Computed values

1. orthorhombic AgInSeTe (No. 24): r²SCAN atomic volume 31.0 Å^3/atom
2. monoclinic InAlGaAs2Sb (No. 8): vdW-DF2 atomic volume 30.2 Å^3/atom
3. fluorite-type CoSi2 (Fm-3m): DFT-LDA atomic volume 12.3 Å^3/atom; vs measured: volume 12.87 Å³/atom (diffraction)
4. tetragonal BSi2As (No. 122), under biaxial strain of +1.5% in the (001) plane: HSE atomic volume 16.4 Å^3/atom
5. ScAsSe3 (P21/m): PET-OMAD-S+D3(BJ) (machine-learned potential) atomic volume 22.3 Å^3/atom
6. L1₂-ordered Pt3Ag, under uniaxial strain of +0.8% in the [001] direction: r²SCAN atomic volume 15.6 Å^3/atom; vs measured: unstrained Pt3Ag (Pm-3m): volume 14.83 Å³/atom (diffraction)
7. RhCu2Mg3 (P4/mmm): optB88-vdW atomic volume 15.4 Å^3/atom
8. trigonal BaCaCu2Zn2 intermetallic (No. 164): r²SCAN atomic volume 23.1 Å^3/atom
9. HfSe2 (R-3m): HSE06+D3 atomic volume 26.2 Å^3/atom
10. orthorhombic CCl2F2 (No. 43), P = 3 GPa: HSE06+D3(BJ) atomic volume 16.4 Å^3/atom
11. In3AlAs2Sb2 (P3m1): DFT-LDA atomic volume 29.2 Å^3/atom
12. tetragonal TiAuAl2 intermetallic (No. 123): HSE atomic volume 15.7 Å^3/atom